formula	space group	case	measured	functional	remark	result
Al3CuNiRh	Amm2, orthorhombic	-	-	HSE06 hybrid DFT	-	theoretical VBM–CBM gap 0.00 eV
Co4Ga3Ge	P4/mmm	+1% uniaxial strain along [110]	-	AM05	-	theoretical VBM–CBM gap 0.00 eV
ordered Zr0.5Ti0.5Ge	P2/m, monoclinic	-	-	PET-OMat-S (machine-learned potential)	-	atomic volume 17.8 Å³ per atom
TiZrPSe2	P2/m, monoclinic	-	-	r2SCAN+D3(BJ)	-	mean Ti–neighbor distance (6 nearest neighbors) 2.558 angstrom; mean Zr–neighbor distance (6 nearest neighbors) 2.626 angstrom
TaZrC2	P4mm, tetragonal	-	-	r2SCAN meta-GGA	-	density of states within about 0.4 eV of the Fermi energy 0.256 states/eV per atom
Ba2BiTaO6	C2/m	-	-	DFT-LDA	-	atomic volume 15.3 Å³ per atom
Ag2CdZrS4	I-42m	-0.5% biaxial strain in the (100) plane	-	PET-MAD-S 1.6 (machine-learned potential)	-	strain energy E_s 0.103 meV atom⁻¹; average in-plane normal stress (+ tensile, − compressive) -0.146 GPa
CuPdAsO	P4/nmm, tetragonal	-	-	r2SCAN meta-GGA	-	E_f -0.34 eV/atom
ordered MgS0.2Se0.8	R3m, rhombohedral	-	-	r2SCAN+D3(BJ)-ATM+SOC	-	electron effective mass m* 0.23 m₀
InAcSe2	R-3m, rhombohedral	-	-	PET-OMat-S (machine-learned potential)	-	compression modulus 32 GPa
Al3P2As	I-4m2, tetragonal	+3% biaxial strain in the (001) plane, other dimensions held	-	r2SCAN meta-GGA	-	strain energy E_s 21.83 meV atom⁻¹; average in-plane normal stress (+ tensile, − compressive) 5.174 GPa
Al2O3	Pnma, orthorhombic	-	Al2O3 (hR10, R-3c): band gap 8.7 eV (ceramic, >99% purity)	HSE06 hybrid DFT	doubtful: the cells may differ in a second way, such as a distortion that only some of them made, so their differences needn't come from the stated change	theoretical minimum direct band gap 5.501 eV
Y2AsO2	I4/mmm, tetragonal	-	-	HSE06 hybrid DFT	-	E_f -2.84 eV/atom
MoIr	Cmmm	-	-	DFT (PBEsol)	-	lowest zone-center optical phonon frequency (negative if imaginary) -87.82 cm⁻¹
GaKGeS4	I-4, tetragonal	-	-	vdW-DF2	-	compression modulus 23 GPa
Na2Al2S3Se	C2	-	-	DFT (PBEsol)	doubtful	hole effective mass (harmonic mean over directions) 0.701 m₀
TiKF2BrCl	I4/mmm, tetragonal	-	-	SevenNet-0 (machine-learned potential)	-	atomic volume 22.7 Å³ per atom
Rh3In	I4/mmm	on the lattice of Pd3In	-	r2SCAN meta-GGA	-	mean nearest-neighbor separation 2.790 angstrom; average of the 12 shortest interatomic distances from the Rh site 2.832 angstrom
NiMoSi2	P4/nmm, tetragonal	on the lattice of TiNiSi2	-	OFR2	-	theoretical VBM–CBM gap 0.00 eV
AgTi2	I4/mmm, tetragonal	+2% uniaxial strain along [100]	-	DFT (PBEsol)	-	atomic volume 16.7 Å³ per atom
wurtzite MnTe	P63mc, hexagonal	-	MnTe (F-43m): highest zone-centre phonon 190 cm⁻¹ (film, 17 K, Raman scattering)	r2SCAN meta-GGA	not the ground state; without LO-TO splitting	highest phonon wavenumber at q = 0 (without LO–TO splitting) 184 cm⁻¹
SnCSi	Imm2	-1.2% biaxial strain in the (001) plane	-	HSE06 hybrid DFT	-	density of states within about 0.2 eV of the Fermi energy 0.168 states/eV per atom; strain energy E_s 2.514 meV atom⁻¹; average in-plane normal stress (+ tensile, − compressive) -2.006 GPa
K2SCl4	I4/mmm, tetragonal	-	-	r2SCAN meta-GGA	-	E_f -1.34 eV/atom
Co5MnP	P4/mmm, tetragonal	-	-	DFT (PBEsol)	-	theoretical VBM–CBM gap 0.00 eV